Simulation summary

L12 TiZn3 (Pm-3m) was studied in DFT (r2SCAN), where its volume equals 15 Å^3/atom. Measurements on TiZn3 (Pm-3m) find a volume of 15.20 Å³/atom (diffraction).
Within vdW-DF-cx, LiGeN (#156) is found to have a total magnetic moment per atom of 0.0 μ_B/atom.
Cs3NiO2(O2)2 (#2) was studied in r²SCAN+U, where its largest atom-resolved magnetic moment equals 0.79 μ_B, its magnetic polarization J equals 0.00 T and its energy gain of the FM state over the most stable alternative spin configuration equals -4 meV per magnetic atom.
Within DFT (r2SCAN), CuN2I (#51) is found to have a theoretical density of 3.86 g cm⁻³ and a cohesive energy per atom of 3.75 eV atom⁻¹.
LiCu3HfSe4 (#215) was studied in hybrid DFT (HSE06), where its calculated direct band gap equals 2.86 eV, its theoretical density equals 5.74 g cm⁻³ and its energy relative to competing phases equals -9 meV per atom.
Within r²SCAN+U, Ba3CaMn3O9 (#187) is found to have a total magnetic moment per atom of 0.0 μ_B/atom.
ScTaOs2 (#123) was studied in DFT (r2SCAN), where its theoretical density equals 15.52 g cm⁻³, its cohesive energy per atom equals 7.65 eV atom⁻¹ and its Fermi-level density of states equals 0.146 per eV per atom.
Within hybrid DFT (HSE06), Ba2PbPoO6 (C2/m) is found to have a volume of 16 Å^3/atom.
KLiCd2BiSb (#38) was studied in DFT (r2SCAN), where its theoretical density equals 5.55 g cm⁻³ and its cohesive energy per atom equals 1.96 eV atom⁻¹.
Co2FeSe4 (#12) was studied in DFT (r2SCAN), where its largest atom-resolved magnetic moment equals 3.17 μ_B, its magnetic polarization J equals 0.00 T and its magnitude of the spin polarisation of the Fermi-level density of states equals 0.0 %.
Within DFT (r2SCAN), K3CuF5 (#15) is found to have a theoretical density of 3.14 g cm⁻³ and a cohesive energy per atom of 3.77 eV atom⁻¹.
Within a learned potential, on a structure that the potential relaxed and DFT didn't, Sc7P9 (R3m) is found to have a MLIP-relaxed volume (no DFT relaxation) of 18.44 Å^3/atom, a MLIP formation energy (MLIP-relaxed structure, no DFT relaxation) of -1.317 eV atom⁻¹ and an energy relative to competing phases from a machine-learning potential, on a geometry optimized with the potential but not with DFT of 114 meV per atom.
Within DFT (r2SCAN), CsCrO2 (#122) is found to have a theoretical density of 4.97 g cm⁻³, an energy relative to competing phases of 141 meV per atom and a cohesive energy per atom of 4.35 eV atom⁻¹.
Within DFT (r2SCAN), SrCuSeF (#129) is found to have a theoretical density of 5.70 g cm⁻³, an energy relative to competing phases of -14 meV per atom and a cohesive energy per atom of 4.53 eV atom⁻¹.
Within r²SCAN+rVV10, Sr2FeO3Br (#129) is found to have a theoretical density of 5.12 g cm⁻³, an energy relative to competing phases of -20 meV per atom and a cohesive energy per atom of 5.27 eV atom⁻¹.
CsH4F5 (Fdd2) was studied in DFT (r2SCAN), where its total magnetic moment per atom equals 0.0 μ_B/atom.
Within PBE0, NaLuCdF6 (#143) is found to have a total magnetic moment per atom of 0.0 μ_B/atom.
Co6RhPt (P-6m2) was studied in DFT (r2SCAN), where its total magnetic moment per atom equals 1.6 μ_B/atom.
Within GW (G₀W₀@r²SCAN), spinel Y2CdSe4 (#227) is found to have a calculated band gap Eg of 2.0 eV.
Within DFT-PBE, CeOs2Ir2B4 (P42) is found to have a total magnetic moment per atom of 0.0 μ_B/atom.
FeCoSi (Pnma) (no spin) was studied in DFT (r2SCAN), where its E_f equals -0.1 eV atom⁻¹.
Cs2NaInH6 (#225) was studied in DFT (r2SCAN), where its theoretical density equals 3.92 g cm⁻³, its energy relative to competing phases equals 3 meV per atom and its cohesive energy per atom equals 2.10 eV atom⁻¹.
CeMg8Zr (#187) was studied in DFT-PBE, where its theoretical density equals 3.04 g cm⁻³, its energy relative to competing phases equals 32 meV per atom, its cohesive energy per atom equals 2.24 eV atom⁻¹ and its Fermi-level density of states equals 0.72 per eV per atom.
HfN (#194) was studied in DFT (r2SCAN), where its theoretical density equals 13.55 g cm⁻³, its energy relative to competing phases equals 152 meV per atom, its cohesive energy per atom equals 7.34 eV atom⁻¹ and its Fermi-level density of states equals 0.17 per eV per atom. As measured, HfN (Fm-3m) has a density of 14 g/cm³ (theoretical density) and a cohesive energy of 371 kcal/mol, or 8.04 eV per atom.